Calculations on ordered Al0.5Ga0.5P0.75Sb0.25 (Cm) with PBEsol yield an atomic volume of 22.2 Å^3/atom.

Calculations on MoFe3Co (P1) with r2SCAN (remark: doubtful) yield an atomic volume of 12.3 Å^3/atom.

Calculations on NbWSnS6 (Cm) with r²SCAN+D3(BJ)-ATM yield an atomic volume of 20.3 Å^3/atom.

With r2SCAN, we obtain for Sc2Pt7RhIn6 (Pm) an atomic volume of 17.5 Å^3/atom.

Calculations on Pd2Cu2Sn (C2/m) with PBEsol yield an atomic volume of 14.5 Å^3/atom.

With r2SCAN, we obtain for Cr1 Mn1 V3 (Cmcm) an atomic volume of 12.1 Å^3/atom.

With MACE-MPA-0 (machine-learned potential), we obtain for TaNi (P4/nmm) an atomic volume of 14.5 Å^3/atom.

With LDA, we obtain for In1 Mg1 Ni2 (P63/mmc) an atomic volume of 14.4 Å^3/atom.

Calculations on Mg1 Sn1 Zr6 (P-6m2) with HSE06 yield an atomic volume of 22.3 Å^3/atom.

With MACE-MPA-0 (machine-learned potential), we obtain for Al1 Mn1 (Pm-3m) an atomic volume of 13.1 Å^3/atom.

Calculations on Ag2 Ba1 Sn2 (Fmmm) with PBEsol yield an atomic volume of 26.0 Å^3/atom. Experiment gives Ag2 Ba1 Sn2 (I4/mmm) a volume of 26.26 Å³/atom (diffraction).

Calculations on In4 Pd1 Zn1 (P4/mmm) with r2SCAN yield an atomic volume of 22.4 Å^3/atom.